Computed values

Q: What does GGA-PBEsol give for Co3Ge3PdSi(0 1 0) in Cm (slab thickness = 5.4 Å) (remark: doubtful: the cell's symmetry or starting geometry may have kept it from a lower structure)?
A: The γ_surf is 1.58 J m-2.

Task: estimate the GGA-PBEsol result for HfRhScZn in P4mm.
Answer: compression modulus 121 GPa

Q: What does r²SCAN-L give for a silicon dopant on an aluminum site in Cr3Si-type AlMo3 (1/8 substitution) (remark: doubtful: it includes the strain energy of another functional's geometry)?
A: The substitution energy is -0.09 eV.

Task: estimate the HSE12 result for Ge2LaMnNb in I-4m2.
Answer: electronic density of states near the Fermi level (within about 0.2 eV) 0.200 states/eV per atom, spin polarization near EF -42.54 % and largest local magnetic moment (spin contribution) 4.146 μ_B

Q: What does GGA-PBEsol give for a (10-10) film of FeGa2Al6 (about 12 Å thick (on the ordered crystal's own axes), with In for the outermost Al)?
A: The electronic density of states near the Fermi level (within about 0.2 eV) is 0.370 states/eV per atom, the spin polarization near EF is 2.75 % and the largest local magnetic moment (spin contribution) is 0.474 μ_B.

Q: What does MACE-MPA-0 (machine-learned potential) give for the (0001) surface of Pd3Zn2Al2 in R-3m (6.8 Å film)?
A: The γ_surf is 1.02 J m-2.

Q: What does HSE give for In3Na in Pm-3m (remark: doubtful)?
A: The electronic density of states near the Fermi level (within about 0.4 eV) is 0.352 states/eV per atom.

Q: What does HSE give for NaAgF2 in C2/m?
A: The calculated band-gap energy is 3.67 eV.

Task: estimate the HSE result for GeLaTi(1 0 0) in P4/nmm (slab thickness = 4.1 Å) (remark: doubtful: it includes the strain energy of another functional's geometry).
Answer: γ_surf 1.17 J m-2

Task: estimate the r²SCAN+D3(BJ) result for CdGa2GeO6 in C2/c.
Answer: calculated smallest direct gap 2.415 eV

Q: What does r²SCAN give for Ba8La(1 0 0) in I4/mmm (slab thickness = 6.3 Å)?
A: The average nearest-neighbor distance ⟨dNN⟩ is 4.152 Å, the vertical distance between the film's topmost and bottommost nuclei is 4.324 Å and the shortest interatomic distance d_min is 4.075 Å.

Task: estimate the HSE result for the (010) surface of Li2TaO3 in C2/m (13.2 Å film).
Answer: calculated band-gap energy 1.65 eV

Q: What does HSE give for a barium dopant on a rubidium site in CuK4O2RbSe in P4/mmm (1/4 substitution)?
A: The largest local magnetic moment (spin contribution) is 0.078 μ_B.

Q: What does vdW-DF-cx+U give for α-GeTe in R3m?
A: The calculated largest energy gap near the Fermi level is 0.482 eV and the calculated electronic gap between occupied and empty levels is 0.482 eV.
In the lab, it shows a band gap of 0.6 eV (distorted rock salt).

Q: What does r²SCAN give for a neutral missing gold atom in AuCuMg4 in I422 (48 atoms per supercell)?
A: The electronic density of states near the Fermi level (within about 0.4 eV) is 0.351 states/eV per atom.

Q: What does MACE-MPA-0 (machine-learned potential) give for normal spinel Mg2SnO4 in Fd-3m?
A: The volume per atom is 11.6 A^3/atom.

Q: What does WC give for the (100) surface of Cu2Ge in P4/nmm (9.2 Å film) (remark: doubtful: it includes the strain energy of another functional's geometry)?
A: The γ_surf is 1.43 J m-2.

Q: What does vdW-DF2 give for alpha-PbCl2-type F2Mn(0 0 1) (slab thickness = 3.4 Å) (remark: not the ground state; doubtful: it includes the strain energy of another functional's geometry)?
A: The γ_surf is 0.19 J m-2.

Task: estimate the HSE result for a scandium dopant on a hafnium site (site 1 of 2) in C5Hf4Nb in C2/m (1/12 substitution).
Answer: electronic density of states near the Fermi level (within about 0.4 eV) 0.158 states/eV per atom

Q: What does SevenNet-l3i5 (machine-learned potential) give for a neutral yttrium-on-manganese antisite defect in BaMnS4Y in P21/m (relative to the pure elements, supercell of 28 atoms)?
A: The energy of formation is -2.09 eV.

Task: estimate the r²SCAN-L result for AuCu2Pd5 in I4/mmm.
Answer: electronic density of states near the Fermi level (within about 0.4 eV) 0.879 states/eV per atom

Task: estimate the HSE result for F substituting for C (site 2 of 2) in Ta4AlC3 in P63/mmc (16.7% F).
Answer: electronic density of states near the Fermi level (within about 0.4 eV) 0.348 states/eV per atom

Task: estimate the DFT-LDA result for the (11-20) surface of KNaTeBr6 in P312 (3.7 Å film) (remark: doubtful: it includes the strain energy of another functional's geometry).
Answer: γ_surf 0.35 J m-2

Q: What does HSE give for AsCa2MgP in Cmc21?
A: The ΔEf is -1.19 eV atom⁻¹.